DFT results

PBEsol predicts that 2H-barium nickelate(11-20) surface (space group P63/mmc) (film thickness 11.2 Å) has a conduction band minimum below the vacuum level of 4.16 eV.
HSE06 gives Ag substituting for In in MgLaZnIn2 (space group I-4m2) (1 in 10) a substitutional energy of 0.44 eV.
PBEsol predicts that monoclinic Sr2In3 (space group C2/m) has a mean density of states in a window of roughly ±0.4 eV centred on E_F of 0.749 states/eV per atom.
PET-OMat-S (machine-learned potential) gives tetragonal TiIr2Ga (space group I4/mmm) a cell volume per atom of 14.6 Å^3/atom.
PBEsol gives neutral antisite chromium on the hafnium sublattice in cubic HfZrCr4 (space group F-43m) (supercell size: 24 atoms) a mean density of states in a window of roughly ±0.4 eV centred on E_F of 0.831 states/eV per atom, a spin polarization P close to the Fermi level of 6.55 %, a total magnetic moment per cell of 0.227 Bohr magnetons and a largest local magnetic moment (spin contribution) of 1.135 Bohr magnetons.
HSE06 predicts that La4SnPbO10 (space group P2/m) has a bulk modulus B of 154 GPa.
r²SCAN gives the (11-20) surface of InGa4P4As (space group R3m) (5.9 Å film) a surface energy per unit area of 0.84 J m⁻².
r²SCAN gives a (10-10)-oriented film of BaSr (thickness ≈ 11 Å) a calculated bandgap of 0.00 eV.
r²SCAN predicts that a neutral Br vacancy in CsSrBr3 (space group R-3) (30-atom cell, from the pure elements) has a formation enthalpy of 4.44 eV.
Measurements on the (101) surface of TiO2 (I41/amd) find an ionisation energy of 8.07 eV ((101) face, photoelectron spectroscopy). HSE12s predicts that anatase titanium dioxide(101) surface (film thickness 14.0 Å) has an IP of 8.79 eV.
r2SCAN+D3(BJ) gives a neutral vacancy on the oxygen sublattice (site 3 of 3) in orthorhombic SrCaAl4O8 (space group Imm2) (42-atom simulation cell, with respect to the elemental phases) a formation enthalpy of 6.67 eV.
HISS+SOC predicts that the (010) surface of Sr2YSbO6 (space group P21/c) (5.9 Å film) has a conduction band minimum below the vacuum level of 1.88 eV.
MACE-MPA-0 (machine-learned potential) gives In4PAs3 (space group R-3m) a cell volume per atom of 22.8 Å^3/atom.
vdW-DF-cx gives orthorhombic Y3Zn2Al3 (space group Cmcm) (remark: doubtful: it includes the strain energy of another functional's geometry) a ΔE_f of -0.48 eV per atom.
HSE12s predicts that orthorhombic AlSiP3(001) surface (space group Pnma) (film thickness 12.1 Å) has a calculated lowest direct band-gap energy E_dir of 1.203 eV.
PBEsol gives monoclinic Cs2PbSn2Te4(010) surface (space group C2/m) (film thickness 6.6 Å) a surface energy per unit area of 0.32 J m⁻².